DFT results

Q: What does HSE06 give for MgZn₄S₃Se₂ (I4̄m2)?
A: The calculated E_gap is 3.2 eV.

Task: estimate the r2SCAN+SOC result for Hf2V3Rh (R-3m).
Answer: volume 16 Å³/atom

Task: estimate the HSE06+D3 result for silicon(IV) chloride (I4̄3m) (at a pressure of 1.5 GPa).
Answer: calculated E_gap 7.2 eV

Task: estimate the G0W0+BSE result for 2H delafossite copper aluminum dioxide (ε_[112̄0] = +1.6%, uniaxial).
Answer: refractive index n at 589 nm with electron-hole interaction 2.627

Q: What does r2SCAN give for CrZr₂NbN₄ (I4̄m2) (FM) (remark: doubtful: it includes the strain energy of another functional's geometry)?
A: The formation energy from the elements is -1.5 eV/atom.

Q: What does PBEsol give for Cd₄La₃YPd₈ (R3̄m)?
A: The crystallographic density D_x is 9.022 g/cm^3, the average nearest-neighbor distance is 2.789 Å, the unit-cell parameter a is 9.229 Å, the lattice parameter c is 13.52 Å and the avg. NN distance at the Y site (8 neighbors) is 3.006 Å.

Q: What does HSE06 give for Sr₂MgO₂I₂ (C2/m) (biaxially strained by +1% in the (001) plane)?
A: The unit-cell parameter a is 12.25 Å, the cell parameter along the b axis is 4.186 Å, the lattice parameter c is 8.250 Å, the crystallographic density D_x is 4.517 g/cm^3, the average nearest-neighbor distance is 2.428 Å and the minimum distance from Mg to its nearest neighbors is 1.910 Å.

Task: estimate the rVV10 result for C₁₈H₁₂N₆NiS₄ (P1̄).
Answer: volume 12 Å³/atom
Experiment gives it a volume of 12.44 Å³/atom (100 K, diffraction).